CsCl-type cobalt aluminide; DFT (PBE) (remark: doubtful: it includes the strain energy of another functional's geometry); energy of formation -0.58 eV/atom; vs experiment: formation enthalpy = -26.4 kcal/mol (CsCl type)
cubic CsKAgGaF6 (space group F-43m, #216); DFT (PBE); shear modulus (Hill average) 9.57 GPa; Young's modulus (Hill average) 26.74 GPa; highest zone-centre vibration of the computed cell 487.7 cm⁻¹; Poisson's ratio (Hill average) 0.398; longitudinal speed of sound in a polycrystal 3.552 km/s; transverse speed of sound in a polycrystal 1.463 km/s
(11-20) trigonal TiMoAlC surface (space group P-3m1, #164), 7.6 Å film; DFT (PBEsol); density of states within about 0.2 eV of the Fermi level 0.679 states/eV per atom
(111) cubic ThTl3 surface (space group Pm-3m, #221), 5.5 Å film; r²SCAN+SOC (remark: doubtful: it includes the strain energy of another functional's geometry); surface energy 0.79 J/m2
orthorhombic Si2P2S (space group Cmc2_1, #36); SevenNet-0 (machine-learned potential); lowest optical phonon at the zone centre (negative if imaginary) 85.92 cm⁻¹
tantalum nitride (TaN), (11-20) thin film, about 9 Å thick; DFT (PBEsol); lattice constant a 2.871 Å; lattice constant b 5.064 Å; mean distance to the nearest neighbour 2.144 Å; height between the outermost atoms 7.146 Å
trigonal ScHf3ZrAlN2 (space group P3m1, #156); SevenNet-l3i5 (machine-learned potential); bulk modulus 127 GPa
(010) orthorhombic ordered Sn0.5Ge0.5O2 surface (space group Cmmm, #65), 6.6 Å film; LAK; electron affinity 6.12 eV
(100) monoclinic WGeSi surface (space group C2/m, #12), 8.3 Å film; DFT (PBE) (remark: doubtful: it includes the strain energy of another functional's geometry); surface energy 1.89 J/m2
3R-MoSe2 (space group R3m), sheet, 1 layer; PBE+D3(BJ); electron affinity 3.72 eV
tetragonal Li2GaPTe (space group P4/mmm, #123); PET-OMAD-S (machine-learned potential); energy of formation -0.47 eV/atom
tetragonal tin disulfide (SnS2) (space group I-42d, #122), (110) surface, 9.7 Å film; MS2; electron affinity 4.74 eV; vs experiment: SnS2 (P-3m1): electron affinity = 4.2 eV
orthorhombic PdNiSi2 (space group Pmn2_1, #31); MACE-MPA-0 (machine-learned potential); volume 13.5 Å³/atom
(11-20) trigonal YAl2Si2 surface (space group P-3m1, #164), 6.3 Å film; WC (remark: doubtful: it includes the strain energy of another functional's geometry); surface energy 1.19 J/m2
monoclinic SnSi4C3Ge2 (space group Cm, #8), neutral V_Si defect (site 3 of 4), 30-atom cell, from the pure elements; PET-OMAD-S (machine-learned potential); defect formation energy 5.27 eV
tetragonal germanium dioxide, Sb_Ge defect, 1 in 8; DFT (PBE) (remark: doubtful: it includes the strain energy of another functional's geometry); substitution energy 2.60 eV
(010) orthorhombic TaNbAsP surface (space group Imm2, #44), 3.4 Å film; DFT (PBE) (remark: doubtful: the gap is so narrow that the bands may be crossed or inverted); calculated band gap 0.10 eV
CsRbPdCl6 (space group F-43m), neutral Cu interstitial, 36-atom cell; B3LYP (remark: doubtful); net spin moment of the cell 1 μB
BiTeF (space group P63mc), Sb substituting for Te, 1 in 8; DFT (LDA); calculated widest gap near the Fermi level 0.537 eV; calculated gap between filled and empty levels 0.000 eV
InAlAsSb (space group Pm), Sn substituting for Al (next to 3 As and 1 Sb), 1 in 8; mBJ; calculated gap between filled and empty levels 0.000 eV
(11-20) rhombohedral In2GaAl2As5 surface (space group R3m, #160), 8.3 Å film; DFT (LDA); electron affinity 4.15 eV
monoclinic TiSn2SiO8 (space group C2/m, #12); DFT (PBE); calculated band gap 1.65 eV
monoclinic BiSbS3 (space group C2/m, #12); PBE+D3(BJ); mean spacing of the layers 8.885 Å
orthorhombic tridymite (silica) (space group C222_1, #20), (110) surface, 4.4 Å film; DFT (PBE); ionization energy 8.32 eV; vs experiment: SiO2 (amorphous): ionisation energy = 9.4 eV
(100) tetragonal ordered ZnS0.4Se0.6 surface (space group I-4m2, #119), 4.0 Å film; DFT (PBE); calculated smallest direct gap 2.445 eV; vs experiment: ZnS0.4Se0.6 (alloy, F-43m): band gap = 2.83 eV (film, optical transmittance)
Sb2SeTe2, two-dimensional structure; DFT (PBEsol) (remark: doubtful); electron affinity 4.66 eV
Ga2AlP2As (space group Imm2), neutral Ga vacancy (next to 4 P), 30-atom cell, from the pure elements; DFT (PBEsol); defect formation energy 4.41 eV
monoclinic Ge3C2 (space group Cm, #8); DFT (PBEsol) (remark: doubtful: it includes the strain energy of another functional's geometry); energy of formation 0.77 eV/atom
SnGe (space group F-43m), Ga substituting for Sn, 1 in 16; DFT (PBEsol) (remark: doubtful); density of states within about 0.4 eV of the Fermi level 0.117 states/eV per atom
orthorhombic ZnSiN2 (space group Pna21), (100) surface, 7.9 Å film; DFT (PBEsol); calculated smallest direct gap 2.078 eV
(110) CsCl-type ruthenium aluminide surface, 10.6 Å film; DFT (r2SCAN) (remark: doubtful: it includes the strain energy of another functional's geometry); surface energy 2.48 J/m2
Cs2SiF6 (space group Fm-3m), (110) surface, 12.5 Å film; vdW-DF2; electron affinity 1.47 eV